DFT results

| Crystal | Space group | Case | Theory | Remark | Result | experiment |
|---|---|---|---|---|---|---|
| Mg3P2 | C2/m | -0.8% biaxial strain in the (001) plane | hybrid DFT (HSE06) | - | average volume per atom 19.6 A^3/atom | unstrained Mg3P2 (Pn-3m): volume 20.75 Å³/atom (diffraction) |
| BaTiV2O8 | P-3m1 | - | WC | - | heat of formation -2.96 eV/atom | - |
| MgCdZn₄P₄ | C2/m | - | vdW-DF-cx | doubtful: it includes the strain energy of another functional's geometry | heat of formation -0.21 eV/atom | - |
| PbSnSb₂O₈ | C2/m | - | DFT (r2SCAN) | - | average distance from the Pb site to its 6 nearest neighbors 2.499 Å | - |
| Sc₃S₄ | C2/m | -1.5% biaxial strain in the (010) plane | DFT-PBEsol | - | electronic density of states near the Fermi level (within about 0.2 eV) 0.274 states/eV per atom; E_strained − E_unstrained 4.565 meV atom⁻¹; mean in-plane stress (negative in compression) -2.444 GPa | - |
| W₂Mo₂NbCrC₆ | Cm | - | DFT (r2SCAN) | - | computed band gap 0.00 eV | - |
| ZnAl₄As₄Te | R3m | - | r2SCAN0 | - | computed band gap 2.77 eV | - |
| CS2 | Cmce | at 0.5 GPa | r2SCAN+D3(BJ) | - | median optical excitation energy 4.324 eV | - |
| TaAg | P4/nmm | - | hybrid DFT (HSE06) | - | computed band gap 0.00 eV | - |
| SrCa₂Ga₄O₉ | R32 | on the lattice of SrCa2In4O9 | evGW0@r2SCAN | - | computed band gap 2.67 eV | - |
| KZnP | P6̄m2 | - | hybrid DFT (HSE06) | - | computed smallest direct gap 1.602 eV; shear modulus (VRH average) 26.70 GPa; Hill Young's modulus EH 65.22 GPa; elastic stiffness c11 120.0 GPa; elastic stiffness c12 34.33 GPa; elastic stiffness c13 6.75 GPa | - |
| AuBi | P6₃/mmc | - | optB88-vdW | - | bulk modulus B0 74 GPa | - |
| La₃SnN₂ | I4/mmm | - | revTPSS | doubtful: it includes the strain energy of another functional's geometry | heat of formation -1.12 eV/atom | - |
| Sc₃Co₄Zn | R3̄m | - | DFT (r2SCAN) | - | lattice parameter a 4.293 Å; c-axis lattice parameter 20.96 Å; density 6.490 g/cm³; average nearest-neighbor distance ⟨dNN⟩ 2.547 Å | - |
| La₂Y₃PdPt | P1̄ | +1.5% biaxial strain in the (001) plane, other dimensions held | DFT (r2SCAN) | - | average nearest-neighbor distance ⟨dNN⟩ 2.937 Å; smallest first-neighbour distance of yttrium 2.859 Å; maximum first-shell Y–neighbour separation r_max 3.039 Å | - |
| Pt₂Ni₂Ru₃Rh | I4mm | - | hybrid DFT (HSE06) | - | heat of formation 0.07 eV/atom | - |
| Pd₃Co₂In₂ | C2/m | - | PBEsol+SOC | doubtful: the average over energy may be far from the value at the Fermi level itself, and can even change the other way | electronic density of states near the Fermi level (within about 0.2 eV) 0.880 states/eV per atom | - |
| TiCr₂AlC₂ | P6₃/mmc | - | DFT-PBEsol | - | average volume per atom 10.6 A^3/atom | - |
| Li₁₄P₂N₆O₃ | P3̄ | +2.4% biaxial strain in the (0001) plane | DFT (r2SCAN) | - | lattice parameter a 5.760 Å; c-axis lattice parameter 7.846 Å; density 2.144 g/cm³; average nearest-neighbor distance ⟨dNN⟩ 1.865 Å; smallest first-neighbour distance of oxygen 1.751 Å; maximum first-shell O–neighbour separation r_max 2.036 Å | unstrained Li14P2N6O3 (P-3): a = 5.688, c = 8.085 Å (powder X-ray diffraction) |
| C₂H₁₈CdN₂O₁₂S₂ | P1̄ | +1.6% biaxial strain in the (001) plane | r2SCAN+D3(BJ) | - | computed smallest direct gap 5.457 eV | - |
| C15 TiCr₂ | - | +2.4% uniaxial strain along [111] | DFT (r2SCAN) | - | average volume per atom 13.3 A^3/atom | unstrained TiCr2 (P63/mmc): volume 14.05 Å³/atom (diffraction) |
| CsLuZnF₆ | P312 | - | MGGAC | doubtful | directionally averaged hole effective mass (harmonic mean) 9.270 mₑ | - |
| TaMoAuAl5 | Pmm2 | - | hybrid DFT (HSE06) | - | heat of formation -0.36 eV/atom | - |
| K₂MnGeF₆ | R3̄ | - | MS-B86bl | - | net magnetic moment μ 0.50 μ_B/atom | - |
| Mg₈SeTe₇ | Pmm2 | +4.5% uniaxial strain along [010], other dimensions held | mTASK | - | effective mass of electrons 0.34 mₑ | - |
| Mo2ZnN | P63/mmc | - | MS0 | - | electronic density of states near the Fermi level (within about 0.2 eV) 0.348 states/eV per atom | - |
| TiRhCoGe | R3m | +1.6% biaxial strain in the (0001) plane | DFT (r2SCAN) | - | net magnetic moment μ 0.00 μ_B/atom | - |
| KBiCl₆ | R3̄m | - | HSEsol | - | computed band gap 1.73 eV | - |
| BaAu₅ | P6/mmm | - | DFT-PBEsol | - | electronic density of states near the Fermi level (within about 0.2 eV) 0.419 states/eV per atom | - |
| Ru₂Cu₃PtAl₆ | P4/mmm | - | DFT (r2SCAN) | - | electronic density of states near the Fermi level (within about 0.4 eV) 0.261 states/eV per atom; shear modulus (VRH average) 76.36 GPa; Hill Young's modulus EH 199.2 GPa; elastic stiffness c11 239.4 GPa; elastic stiffness c12 127.7 GPa; elastic stiffness c13 144.0 GPa | - |
| KUF₆ | R3̄ | - | N12 | - | wavenumber of the lowest-lying optical phonon at the Brillouin zone centre (negative if imaginary) 53.75 1/cm | - |
| C₁₈H₁₄N₂O₂S₂ | P2₁/c | - | r2SCAN+D3(BJ) | - | shear modulus (VRH average) 5.17 GPa; Hill Young's modulus EH 13.86 GPa; Poisson's ratio from the Hill-averaged bulk and shear moduli 0.340 | - |